Calculated properties

PBEsol run on ZnSe (space group Fm-3m), +2% biaxial strain in the (001) plane finished: DOS within ~0.2 eV of EF = 0.355 states/eV per atom, average Fermi velocity = 4.758 10⁵ m/s, E_strained − E_unstrained = 6.360 meV per atom, mean biaxial stress (tension positive) = 2.671 GPa
rev-vdW-DF2 run on HfTaNbC3 (space group P3m1), +2.4% biaxial strain in the (11-20) plane finished: DOS within ~0.2 eV of EF = 0.304 states/eV per atom
r2SCAN+rVV10 run on TaNiIr2 (space group I-4m2) finished: DOS within ~0.2 eV of EF = 1.147 states/eV per atom, average Fermi velocity = 2.047 10⁵ m/s
LDA run on Hf2NbSi (space group P4/mmm) finished: DOS within ~0.2 eV of EF = 0.719 states/eV per atom, average Fermi velocity = 3.693 10⁵ m/s
LDA run on NaPt3B (space group P6/mmm) finished: DOS within ~0.2 eV of EF = 0.292 states/eV per atom
r2SCAN+D3(BJ) run on Si2CGe (space group P6_3mc) finished: DOS within ~0.2 eV of EF = 0.147 states/eV per atom
AM05 run on TaV4CN4 (space group P3m1) finished: DOS within ~0.2 eV of EF = 0.430 states/eV per atom
LDA run on Zr2TiAu (space group P4_2/mmc) finished: DOS within ~0.2 eV of EF = 1.125 states/eV per atom
WC run on Sc4AsP2Te (space group Cmmm) finished: DOS within ~0.2 eV of EF = 0.255 states/eV per atom
MS-PBEl run on Sn2Si2CGe3 (space group Amm2), at 8 GPa finished: DOS within ~0.2 eV of EF = 0.127 states/eV per atom
WC run on NiZnTe (space group F-43m) finished: DOS within ~0.2 eV of EF = 0.292 states/eV per atom, average Fermi velocity = 5.467 10⁵ m/s
r2SCAN run on Mg2Ga (space group P-62m), in the Mg2Si lattice (remark: doubtful) finished: DOS within ~0.2 eV of EF = 0.471 states/eV per atom
HSEsol run on TiPt2 (space group Immm) finished: DOS within ~0.2 eV of EF = 0.358 states/eV per atom, average Fermi velocity = 6.202 10⁵ m/s
r2SCAN run on Rh3Ga (space group P6_3/mmc) finished: DOS within ~0.2 eV of EF = 0.714 states/eV per atom
r2SCAN-L run on ZrCuAl5 (space group P4/mmm) finished: DOS within ~0.2 eV of EF = 0.534 states/eV per atom
r2SCAN run on L12 FePt3, biaxially strained by -0.8% in the (001) plane (remark: not the ground state) finished: DOS within ~0.2 eV of EF = 0.715 states/eV per atom, average Fermi velocity = 4.301 10⁵ m/s, spin polarization near the Fermi level = -24.85 %, largest atomic spin magnetic moment = 3.567 μB, E_strained − E_unstrained = 1.513 meV per atom, mean biaxial stress (tension positive) = -2.253 GPa; vs observed: FePt3 (Pm-3m): ordered moment = 3.3 μB (for Fe, in the phase with alternating ferromagnetic (110) sheets, on a bulk sample)
SG4 run on ordered Zr0.25Ti0.75Si (space group Cm), +1% [100] uniaxial strain finished: DOS within ~0.2 eV of EF = 0.376 states/eV per atom, E_strained − E_unstrained = 0.682 meV per atom, σ (uniaxial, tension positive) = 1.603 GPa
r2SCAN+SOC run on Ta2Si (space group P4/nmm) finished: DOS within ~0.2 eV of EF = 0.464 states/eV per atom
HSE06 run on ScInAuAl (space group Pmmm) finished: DOS within ~0.2 eV of EF = 0.344 states/eV per atom, shear modulus (VRH average) = 51.41 GPa, E_VRH = 130.4 GPa, Poisson's ratio (Voigt–Reuss–Hill average) = 0.269, longitudinal acoustic velocity (polycrystalline average) = 4.410 km s⁻¹, aggregate shear-wave velocity VS = 2.481 km s⁻¹
PBEsol run on La2TaNb3Au4 (space group C222) finished: DOS within ~0.2 eV of EF = 1.275 states/eV per atom
r2SCAN run on Zr2PdCu (space group P4/mmm) finished: DOS within ~0.2 eV of EF = 1.041 states/eV per atom, average Fermi velocity = 3.294 10⁵ m/s
r2SCAN+rVV10 run on Hf2Ti2CN3 (space group P-3m1), in the Hf2Zr2CN3 lattice finished: DOS within ~0.2 eV of EF = 0.331 states/eV per atom
LDA run on Pt2Mo-type VNi2, biaxially strained by -2.4% in the (001) plane finished: DOS within ~0.2 eV of EF = 0.791 states/eV per atom, average Fermi velocity = 3.676 10⁵ m/s
HSE06 run on Ta4W5 (space group P-3m1) finished: DOS within ~0.2 eV of EF = 0.525 states/eV per atom